Simulation summary

6H-Ba₄Ta₂O₉ (space group P6₃/m, #176), ε = +2.4% along [11̄00], all other strain components zero
functional: hybrid DFT (HSE06)
calculated Eg: 5.50 eV

C₇H₈N₄Te (space group P2₁, #4)
functional: r2SCAN+D4
remark: doubtful
CBM effective mass: 4.57 m0

Au₂CoGeS₄ (space group Pmn2₁, #31)
functional: PET-OMat-S (machine-learned potential)
remark: not the ground state; doubtful: it relaxed to a cell whose proportions differ from the given one's by over 8%
mean atomic volume: 22.8 Å³/atom

Y₂BiO₂ (space group I4/mmm, #139)
functional: DFT (PBEsol)
bulk modulus: 75 GPa

1T-NbS2 (space group P-3m1), at 1.5 GPa
functional: HSE06+D3(BJ)
mean atomic volume: 17.3 Å³/atom

Sr₃Ga₂Cu₂O₅Se₂ (space group I4/mmm, #139), ε_[100] = -0.5%, uniaxial
functional: SevenNet-l3i5 (machine-learned potential)
energy relative to the unstrained structure: 0.092 meV atom⁻¹
axial stress under uniaxial loading (tensile positive): -0.376 GPa

C₁₆H₂₄Cl₂N₂O₄ (space group P1̄, #2)
functional: r2SCAN+D3(BJ)-ATM
mean atomic volume: 8.6 Å³/atom
measured: volume = 8.71 Å³/atom (100 K, diffraction)

Ag4WO5 (space group I4/m)
functional: DFT (r2SCAN)
lattice constant a: 8.507 angstrom
lattice constant c: 3.819 angstrom
density: 8.355 g/cc
mean nearest-neighbour distance: 2.074 angstrom
shortest O–neighbor distance in the first coordination shell: 1.910 angstrom
longest O bond length in the first coordination shell: 1.930 angstrom